DFT results

Crystal; Space group; observed; Theory; Remark; Formation energy per atom [eV/atom]
Hf2NbSi; P4/mmm; -; HSE06; -; -0.36
In3SeS; P2/m; -; optB88-vdW; -; -0.47
Pb3CdSe2Te2; R3m; -; r2SCAN; -; -0.44
BaSrHf3O8; Cm; -; vdW-DF-cx; doubtful: it includes the strain energy of another functional's geometry; -3.54
Ba3Hf2PbO9; P-3m1; -; HSE06; -; -2.87
InSbSe3; Cmc21; -; r2SCAN+D4; -; -0.47
RbLiSeO4; F-43m; -; PBEsol; -; -1.46
Ag2SiSe3; C2/c; -; PET-OMat-S (machine-learned potential); -; -0.17
CaSc2PdPt; Cmcm; -; r2SCAN+rVV10; -; -0.85
Ir2Si; P-62m; -; PBEsol; -; -0.34
NaLaGeO4; P4/nmm; -; vdW-DF-cx; doubtful: it includes the strain energy of another functional's geometry; -2.47
Cd2HgZnSe2S2; Pmm2; -; r2SCAN; -; -0.67
sodium diselenide (NaSe); P63/mmc; formation enthalpy -193.9 kJ/mol (reaction calorimetry in liquid ammonia); LAK; -; -1.00
Zr2GaC; R-3m; -; vdW-DF3-opt1; -; -0.81
MnNiP4; P2/m; -; r2SCAN+rVV10; doubtful: it includes the strain energy of another functional's geometry; -0.46
Pb4Ta2O9; P63/m; -; PBEsol; -; -1.93
MoAg3; Pmmm; -; HSE06; -; 0.57
La2Lu2PSbBi2; P2/m; -; PET-OMAD-S (machine-learned potential); -; -0.93
Ga2Al2AsSb3; R3m; -; LAK; doubtful: it includes the strain energy of another functional's geometry; -0.28
Lu2Tl2SSe3; P3m1; -; LDA; -; -1.35
TaW2Ru2; I4/mmm; -; r2SCAN; -; 0.11
I8BrCl3; P1; -; rVV10; -; -0.50
Na4SiCN4; C2/m; -; r2SCAN; -; -0.39
CaLaAsTe; R3m; -; PBEsol; -; -1.55